{"formula": "monoclinic IrSrGe2", "sg": "C2/c", "xc": "DFT-r2SCAN", "a-axis length [angstrom]": 4.530, "b-axis length [angstrom]": 17.42, "lattice parameter c [angstrom]": 4.318}
{"formula": "chalcopyrite-type SnZnSb2", "case": "Nb-on-Sn substitution (Nb_Sn), 1 out of 8", "xc": "DFT-r2SCAN", "remark": "doubtful", "substitution energy E_sub [eV]": 1.52}
{"formula": "rhombohedral Bi2Te3", "sg": "R3m", "xc": "PET-OMat-S+D3(BJ) (machine-learned potential)", "mean atomic volume [A^3/atom]": 34.1, "expt.": "Bi2Te3 (R-3m): volume = 33.95 Å³/atom (diffraction)"}
{"formula": "monoclinic Zn8Hg2S2Te5Se3", "sg": "C2", "xc": "DFT-r2SCAN", "threshold energy for strong absorption (10 per micrometer) [eV]": 2.069, "reflectance at 589 nm [%]": 28.62, "n at 589 nm": 3.205, "589 nm extinction coefficient": 0.526, "n at 193 nm": 1.967, "193 nm extinction coefficient": 2.086}
{"formula": "monoclinic TaHf2S4Se2", "sg": "C2/m", "case": "isolated sheet, 1-layer-thick film", "xc": "SCAN+rVV10", "vacuum work function [eV]": 5.23}
{"formula": "orthorhombic Hg2CdSeTe2", "sg": "Imm2", "case": "neutral Te self-interstitial (Te_i), 30-atom supercell, referenced to the pure elements", "xc": "rev-vdW-DF2", "remark": "doubtful: it includes the strain energy of another functional's geometry", "ΔEf [eV]": 1.20}
{"formula": "trigonal VBaAsO6", "sg": "P312", "case": "(11-20) slab, 5.0 Å thick film", "xc": "DFT-r2SCAN", "theoretical direct band gap [eV]": 3.292}
{"formula": "tetragonal Al2Co3Mg", "sg": "P4/mmm", "case": "(110) slab, 6.1 Å thick film", "xc": "DFT-PBEsol", "theoretical E_gap [eV]": 0.00}